Compound & Space group & Case & Theory & Remark & Result & expt. \\
\hline
ordered LuTe$_{0.5}$S$_{0.5}$ & R$\bar{3}$m & - & SevenNet-l3i5 (machine-learned potential) & - & G$_{H}$ 34.57 GPa; polycrystalline Young's modulus (Hill) 90.20 GPa; elastic stiffness constant C$_{11}$ 120.5 GPa; elastic stiffness constant C$_{12}$ 46.87 GPa; elastic stiffness constant C$_{13}$ 59.14 GPa; elastic stiffness constant C$_{33}$ 122.2 GPa & - \\
ScPdP & F-43m & - & vdW-DF-cx & - & CBM effective mass 0.82 m_0 & - \\
Ni$_{5}$MnP & P4/mmm & - & r²SCAN & - & lowest Γ-point phonon frequency excluding acoustic modes (imaginary reported as negative) 150.8 cm-1 & - \\
ScTaO4 & Pnc2 & - & EV93 & - & m$_{h}$* (harmonic average over directions) 2.706 m_0 & - \\
Ta3Ti5 & P4/mmm & - & r2SCAN+D3(BJ)+SOC & - & mean atomic volume 17.0 Å3/atom & - \\
ZrVSn & P4/nmm & - & HSE06 & - & ΔE$_{f}$ -0.40 eV atom⁻¹ & - \\
SnAg$_{2}$BeS$_{4}$ & I$\bar{4}$2m & - & LDA & - & ΔE$_{f}$ -0.49 eV atom⁻¹ & - \\
CdRu$_{3}$SiGe & I4/mmm & - & BEEF-vdW & - & near-Fermi-level density of states (DOS, window half-width ≈ 0.4 eV) 0.696 states/eV per atom & - \\
SrIn2O4 & Pnma & - & r²SCAN & - & unit-cell parameter a 9.847 Å; unit-cell edge length b 3.275 Å; unit-cell parameter c 11.54 Å; density 6.806 g/cc; ⟨d$_{NN}$⟩ 2.225 Å; shortest Sr–X distance (X in the first shell) 2.543 Å & a = 9.809, b = 3.265, c = 11.449 Å (diffraction, on the paper's own axes) \\
TiZrHfTeSe$_{5}$ & P1 & with the lattice vectors of HfZrTiTeS$_{5}$ & HSE06+D3(BJ) & - & theoretical bandgap energy 0.00 eV & - \\
Ga$_{2}$BaO$_{4}$ & Fd$\bar{3}$m & - & r²SCAN & - & density 6.024 g/cc; ⟨d$_{NN}$⟩ 2.110 Å; unit-cell parameter a 9.092 Å; mean nearest-neighbour (NN) distance of barium for a coordination number of 4 2.370 Å & - \\
Ba2LuAsO6 & Fm-3m & - & PBEsol & without LO-TO splitting & top zone-centre optical mode 724 cm-1 & - \\
Al$_{2}$Ge$_{4}$O$_{11}$ & P$\bar{1}$ & - & SevenNet-l3i5+D3(BJ) (machine-learned potential) & - & ΔE$_{f}$ -2.05 eV atom⁻¹ & - \\
CaAg2Sn3 & P6/mmm & on the lattice of BaAg2Sn3 & PBEsol+SOC & - & theoretical bandgap energy 0.00 eV & - \\
Sr3CaPt6Zn2 & R3m & - & PET-MAD-S 1.6 (machine-learned potential) & - & mean atomic volume 19.6 Å3/atom & - \\
SnCuMg$_{2}$ & F$\bar{4}$3m & - & rev-vdW-DF2 & - & near-Fermi-level density of states (DOS, window half-width ≈ 0.2 eV) 0.428 states/eV per atom & - \\
InAgSb & P4/nmm & - & r²SCAN & - & mean atomic volume 25.4 Å3/atom & - \\
ZnHg$_{2}$Se$_{3}$ & P3m1 & under 2 GPa pressure & CHGNet 0.3.0 (machine-learned potential) & doubtful: it relaxed to a cell whose proportions differ from the given one's by over 8% & mean atomic volume 26.9 Å3/atom & - \\
Hg$_{2}$Pb$_{3}$Se$_{3}$Te$_{2}$ & Cm & - & LDA & - & theoretical bandgap energy 0.00 eV & - \\
Fr$_{5}$HBr$_{4}$ & I4/m & - & PET-MAD-S 1.6 (machine-learned potential) & - & lowest Γ-point phonon frequency excluding acoustic modes (imaginary reported as negative) -220.1 cm-1 & - \\
zinc-blende BeSe & F-43m & - & rSCAN & - & mean atomic volume 17.1 Å3/atom & - \\
Sr$_{2}$Ba$_{2}$P$_{2}$O & I4/mmm & ε$_{biax}$ = +2% in the (001) plane & GW (G₀W₀@r2SCAN) & - & theoretical bandgap energy 1.55 eV & - \\
Zn$_{2}$NiFe & P4/mmm & - & BLYP & - & mean atomic volume 13.1 Å3/atom & - \\
cubic BaZrO3 & Pm-3m & - & r2SCAN+rVV10 & - & theoretical bandgap energy 3.74 eV & band gap 5.33 eV (cubic perovskite) \\